DFT results

crystal & space group & theory & result & expt. \\
\hline
C22H22Ag2N8O6S2 & P-1 & r2SCAN+rVV10 & distance to the next valence band 0.03 eV & - \\
Rb2ZnF5 & P4/mmm & r2SCAN & nearest neighbours (Zn–F) 1.88 Å; nearest neighbours (Rb–F) 2.95 Å & - \\
Cr3TeI6Br & P3m1 & r2SCAN+U+rVV10 & effective density of valence states at 300 K 1.2e+20 per cm³; distance to the next valence band of its spin 0.00 eV; distance to the valence top of the other spin 0.02 eV & - \\
Pd2AuBi2 & C2/m & r2SCAN & colour CIELAB (L*) 83; colour CIELAB (a*) 0.00; colour CIELAB (b*) 1; colour CIELAB (C*) 1 & - \\
In3Ag2IrMg3 & P-62m & r2SCAN & absorption of a small sphere in water (400 to 700 nm) 13 μm²/μm³; absorption of a small sphere in water (700 to 1350 nm) 3.3 μm²/μm³ & - \\
BaScSe2 & R-3m & r2SCAN+rVV10 & calculated band gap 0.00 eV & - \\
La3CSb & P6_3/mmc & r2SCAN+rVV10 & field gradient Vzz (La) 10.3 ×10²¹ V/m²; field gradient's asymmetry (La) 0.42; quadrupole coupling size (La) 51.2 MHz; highest NQR line (La) 10.8 MHz; field gradient Vzz (C) -0.11 ×10²¹ V/m²; field gradient's asymmetry (C) 0.00 & - \\
Rb2CdThSe4 & P2/m & r2SCAN+rVV10 & hole mass (along b) 0.39 m_e; hole mass (at 4° from the normal to the bc plane) 1.9 m_e; hole mass (at 4° from c) 5.8 m_e & - \\
CuTiGe & Pnma & r2SCAN & formation energy -0.46 eV per atom & - \\
U2Rb3Ge2O11 & P2_1/c & HSE06 & calculated band gap 3.14 eV & - \\
TaCs2At6 & I4/mmm & r2SCAN+rVV10 & electrons per atom (filled shells, Cs 5p) 6.0; band centre from the valence band top (filled shells, Cs 5p) -9.03 eV; electrons per atom (filled shells, Ta 5d) 3.7; band centre from the valence band top (filled shells, Ta 5d) -3.09 eV; electrons per atom (filled shells, At 6p) 5.3; band centre from the valence band top (filled shells, At 6p) -2.70 eV & - \\
Al6PtLa2Si4 & R-3m & r2SCAN & states at the Fermi level 0.24 per eV per atom & - \\
HgTl4I6 & P4/mnc & r2SCAN+rVV10 & volume 36.7 Å³ per atom & volume 37.56 Å³/atom (diffraction) \\
La3Fe7B2 & R-3m & r2SCAN & resistivity times mean free path along worst axis 36.5 ×10⁻¹⁶ Ω m² & - \\
In2HgSe3S & P1 & r2SCAN+rVV10 & formation energy -0.58 eV per atom & - \\
UPbLi2O6 & R3 & r2SCAN & electrons per atom (filled shells, Pb 6s) 1.0; band centre from the valence band top (filled shells, Pb 6s) -6.83 eV; electrons per atom (filled shells, Pb 6p) 0.9; band centre from the valence band top (filled shells, Pb 6p) -3.58 eV; electrons per atom (filled shells, U 6d) 1.7; band centre from the valence band top (filled shells, U 6d) -3.17 eV & - \\